Calculated properties

According to an estimate of Ce³⁺'s light (PBEsol ΔSCF and a learned potential's force constants, scaled to measurement), triclinic Sr2KSi4O10F in P-1, #2 has an estimated energy of Ce³⁺'s 5d-4f emission of 3.37 eV.

According to r²SCAN, triclinic CrSc24Se23S24 in P1, #1 has a formation energy of -1.70 eV per atom.

According to r²SCAN, Ni7Pt4 in P-1 has an energy of the cheapest swap of two unlike atoms of -0.08 eV.

At the HSE level, La2B4O9 in P-1 shows a calculated least direct gap of 6.92 eV, a density of 5.00 g/cm³ and an energy above competing phases of 5 meV/atom.